DFT results

HfSi3O8 [C2, #5] / DFT (PBE) / mass density: 2.949 g/cm^3 / mean nearest-neighbor separation: 1.653 Å / unit-cell parameter a: 7.545 Å / cell parameter along the b axis: 7.673 Å / c: 7.601 Å / β angle of the conventional unit cell: 90.00 °
Sn3Ag2Au3Pt4 [P-3m1, #164] / DFT (PBEsol) / mass density: 15.45 g/cm^3 / mean nearest-neighbor separation: 2.753 Å / unit-cell parameter a: 4.586 Å / c: 11.46 Å / mean distance between the Pt site and its first-shell neighbors: 2.934 Å
GeVN2 [R-3m, #166] / DFT (PBEsol) / mass density: 6.417 g/cm^3 / mean nearest-neighbor separation: 2.110 Å / unit-cell parameter a: 2.917 Å / c: 15.97 Å / ⟨d⟩ from the Ge site to its 12 NNs: 2.571 Å
TiSnNbSe6 [Cm] / PBE+D3(BJ) / mass density: 6.010 g/cm^3 / mean nearest-neighbor separation: 2.587 Å / unit-cell parameter a: 19.35 Å / cell parameter along the b axis: 3.565 Å / c: 5.873 Å / β angle of the conventional unit cell: 90.99 °
cubic perovskite AlLaO3, ε_[110] = -1.5%, uniaxial / DFT (PBE) / mass density: 6.428 g/cm^3 / mean nearest-neighbor separation: 2.054 Å / distance from aluminum to the closest atom in its first coordination shell: 1.897 Å / largest Al–ligand distance in the first coordination shell: 1.920 Å / strain averaged over the two transverse directions: 0.337 % [experimental value: unstrained AlLaO3 (perovskite, R-3c): density 6.532 g/cm³ (from unit-cell volume)]
WO3 [P4/nmm] / DFT (PBE) / mass density: 6.707 g/cm^3 / mean nearest-neighbor separation: 1.839 Å / unit-cell parameter a: 5.361 Å / c: 3.995 Å / min. NN distance for W: 1.765 Å [experimental value: a = 5.303, c = 3.935 Å (diffraction); WO3 (P21/c): density 7.16 g/cm³]
BiZrBaNaO6 [F-43m, #216], -1.2% (001) biaxial strain / DFT (PBE) / mass density: 6.378 g/cm^3 / mean nearest-neighbor separation: 2.244 Å / distance from barium to the closest atom in its first coordination shell: 2.930 Å / largest Ba–ligand distance in the first coordination shell: 2.957 Å / out-of-plane strain ε⊥ for the (001) orientation: 0.578 %
NaTl [Fd-3m] / DFT (PBE) / mass density: 6.663 g/cm^3 / mean nearest-neighbor separation: 3.326 Å / unit-cell parameter a: 7.682 Å / ⟨d⟩ from the Tl site to its 8 NNs: 3.326 Å [experimental value: a = 7.488 Å (289 K, X-ray diffraction)]
Sn2S3Se [P-3m1] / r2SCAN+D3(BJ) / mass density: 4.862 g/cm^3 / mean nearest-neighbor separation: 2.639 Å / unit-cell parameter a: 3.616 Å / c: 24.89 Å / ⟨d⟩ from the Sn site to its 6 NNs: 2.648 Å
SnPbBa2O6 [P4/mmm, #123] / DFT (PBE) / mass density: 7.466 g/cm^3 / mean nearest-neighbor separation: 2.280 Å / unit-cell parameter a: 6.029 Å / c: 4.263 Å / ⟨d⟩ from the Sn site to its 5 NNs: 2.087 Å
Zn2CdTe3 [Imm2, #44] / DFT (PBE) / mass density: 5.473 g/cm^3 / mean nearest-neighbor separation: 2.706 Å / unit-cell parameter a: 4.461 Å / cell parameter along the b axis: 13.42 Å / c: 6.347 Å / ⟨d⟩ from the Cd site to its 4 NNs: 2.853 Å